{"formula": "orthorhombic Na2PdS2", "sg": "Immm", "xc": "r2SCAN+rVV10", "formation energy [eV/atom]": -0.97}
{"formula": "tetragonal PtPb4", "sg": "P4/nbm", "xc": "r2SCAN+rVV10", "net magnetic moment [μB/atom]": 0.00}
{"formula": "hexagonal YPt3H", "sg": "P6_3/mmc", "xc": "GGA-PBEsol", "volume [Å³/atom]": 14.3}
{"formula": "NaYSnF6", "sg": "P3", "xc": "r²SCAN", "net magnetic moment [μB/atom]": 0.00}
{"formula": "orthorhombic BaAg2SiS4", "sg": "I222", "xc": "r2SCAN+rVV10", "formation energy [eV/atom]": -1.07}
{"formula": "InPS4", "sg": "I-4", "xc": "r²SCAN", "formation energy [eV/atom]": -0.49}
{"formula": "rhombohedral Sr2CuO2Cl", "sg": "R-3m", "xc": "r²SCAN", "volume [Å³/atom]": 21.3, "experimental value": "Sr2CuO2Cl (P3121): volume = 21.34 Å³/atom (diffraction)"}
{"formula": "monoclinic Li2GeS3 (lithium metathiogermanate)", "sg": "C2/m", "xc": "r²SCAN", "density [g/cm³]": 2.43, "cohesive energy [eV/atom]": 3.63}
{"formula": "hexagonal TmNi2In", "sg": "P6_3/mmc", "case": "NM calculation", "xc": "r²SCAN", "formation energy [eV/atom]": -0.44}
{"formula": "monoclinic Be(BF4)F", "sg": "Cc", "xc": "r2SCAN+rVV10", "formation energy [eV/atom]": -3.23}
{"formula": "monoclinic ScGaO2(OH)2", "sg": "Pm", "xc": "r2SCAN+rVV10", "net magnetic moment [μB/atom]": 0.00}
{"formula": "monoclinic ordered GeTe0.5Se0.5", "sg": "P2_1/m", "xc": "r2SCAN+rVV10", "volume [Å³/atom]": 26.1}